According to AM05, CuAs2O4 (space group #135) has a lattice parameter a of 9.006 angstrom and a c-axis lattice parameter of 5.584 angstrom. When it is measured, a = 8.55 Å (trippkeite).
At the revPBE+D3 level, 312 MAX phase Ti3GeC2 shows an E_form of -0.95 eV atom⁻¹.
According to r2SCANh, zinc-blende GaSb has a lattice parameter a of 6.117 angstrom. Experiment gives it a = 6.09 Å (single crystal, 300 K).
According to HSE06, corrected for spin-orbit coupling, SnGeS3 (space group P21/c) has a theoretical smallest direct band-gap energy Eg,dir of 2.53 eV. In the lab, it shows a band gap of 2.23 eV.
At the HSE06+D3 level, scheelite-type ZrGeO4 shows a theoretical smallest direct band-gap energy Eg,dir of 6.07 eV.
At the AM05 level, CsLu7Se11 (space group #64) shows a theoretical smallest direct band-gap energy Eg,dir of 1.50 eV.
According to DFT (r2SCAN), LuNi2B2C (space group I4/mmm) has a magnetization M of 0.00 μB/atom.
At the vdW-DF3-opt2 level, aragonite-type PbCO3 shows a volume of 13.5 A^3/atom. Measurements on it find a volume of 13.54 Å³/atom (diffraction).
At the DFT (r2SCAN) level, Bi4Ge3O12 (space group I-43d) shows a lattice parameter a of 10.553 angstrom. In the lab, it shows a = 10.52 Å.
According to optB88-vdW, rutile OsO2 has a volume of 10.9 A^3/atom. Experimentally, it has a volume of 10.75 Å³/atom (diffraction).
According to revPBE+D3, CsGdCdSe3 (space group #63) has a lattice parameter a of 4.242 angstrom, a lattice parameter b of 15.887 angstrom and a c-axis lattice parameter of 11.071 angstrom. Experiment gives it a = 4.278, b = 15.832, c = 11.155 Å (153 K, diffraction, on the paper's own axes).
According to hybrid DFT (HSE06), bunsenite (NiO) (at the r2SCAN geometry) (remark: on the structure from r²SCAN) has a high-frequency dielectric constant ε∞ of 5.12. When it is measured, the electronic permittivity is 5.7 (298 K).
According to revPBE, HfNiSn half-Heusler has a bulk modulus B of 121 GPa.
At the AM05 level, MnP-type NiSi shows a rigidity modulus μ of the isotropic aggregate of 84.8 GPa, an orientation-averaged Young's modulus of 221 GPa, a Poisson's ratio (polycrystalline average) of 0.303, a c11 of 295 GPa, a c12 of 188 GPa and a c13 of 101 GPa. As measured, NiSi (Pnma) has a Young's modulus of 132 GPa (average in polycrystalline thin film).
At the DFT (PBE) level, CrF3 (space group #167) (remark: in its own antiferromagnetic order) shows a magnetization M of 0.00 μB/atom.
At the G0W0@HSE06 level, stannite Cu2CoSnS4 (at the r2SCAN geometry) shows a theoretical Eg of 1.44 eV.